First-principles data

## Sc5CuZn4 (P4/mmm), neutral Sc vacancy (site 1 of 3), 40-atom cell
DFT (PBEsol) results
density of states within about 0.4 eV of the Fermi energy: 0.891 states/eV per atom

## Cu2SeSnTe2 (Cmc2_1)
r2SCAN meta-GGA results
mass per unit volume: 5.968 g cm⁻³
mean nearest-neighbour (NN) spacing: 2.512 Å
lattice parameter along the a axis: 12.73 Å
unit cell dimension b: 7.266 Å
cell parameter along the c axis: 6.979 Å
avg. distance from Sn to its 4 NNs: 2.726 Å

## cadmium rhodium fluoride CdRhF6 (R-3), neutral Rh-site vacancy, 32-atom cell, μi = μi(pure element)
r2SCAN+rVV10 results
formation energy: 11.48 eV

## manganese cobalt germanide Mn2CoGe (F-43m), Cr at the Ge position, site fraction 1/8
r2SCAN meta-GGA results
remark: doubtful
density of states within about 0.4 eV of the Fermi energy: 0.405 states/eV per atom
near-EF spin polarization: -4.96 %
total magnetic moment per cell: 64 Bohr magnetons
maximum local spin moment: 3.724 Bohr magnetons

## strontium gold aluminum germanide Sr2Au4Al3Ge (P-4m2), Ga at the Ge position, site fraction 1/4
r2SCAN+SOC results
density of states within about 0.4 eV of the Fermi energy: 0.393 states/eV per atom

## CaScAu4 (P4/mmm), (101) surface, 13.3 Å film
WC results
remark: doubtful: it includes the strain energy of another functional's geometry
surface energy: 1.48 J m⁻²

## Ta3Mo (Pmma)
r2SCAN meta-GGA results
lattice parameter along the a axis: 4.627 Å
unit cell dimension b: 3.247 Å
cell parameter along the c axis: 9.236 Å

## copper manganese zirconium sulfide Cu2MnZrS4 (Fmm2)
DFT (PBEsol) results
maximum local spin moment: 3.900 Bohr magnetons

## LuPdAl (P31m)
v2-sregTM results
density of states within about 0.4 eV of the Fermi energy: 0.617 states/eV per atom

## barium scandium oxide BaSc2O4 (Cmcm)
r2SCAN meta-GGA results
calculated largest Eg near the Fermi energy: 3.100 eV
calculated highest occupied to lowest unoccupied eigenvalue gap: 3.100 eV

## intermetallic Zr2IrCo (Cmcm)
r2SCAN meta-GGA results
θD from elastic constants: 308.1 K

## silver tetraiodomercurate(II) (Ag2HgI4) (I-42m), Zn at the Hg position, site fraction 1/8
RS-DDH results
calculated largest Eg near the Fermi energy: 2.855 eV
calculated highest occupied to lowest unoccupied eigenvalue gap: 2.855 eV
lab value: Ag2HgI4 (I-4): band gap = 2.45 eV (nanostructure, diffuse reflectance)

## beta-chromium heminitride (10-10) surface, d_slab = 16.3 Å
r2SCAN meta-GGA results
WF: 4.31 eV
lab value: Cr2N (P-31m): work function = 3.45 eV (film, ion-plasma coating, glow-discharge cleaned, contact potential difference)

## triuranium silicide (U3Si) (I4/mcm)
r2SCAN+D3(BJ)-ATM results
density of states within about 0.2 eV of the Fermi energy: 1.848 states/eV per atom

## Sc3BiSeS5 (P21/m)
DFT (PBEsol) results
E_form: -1.51 eV per atom

## intermetallic Ti3Cu2Ga (110) surface (P4/mmm), d_slab = 7.9 Å
HSE06 hybrid DFT results
WF: 3.96 eV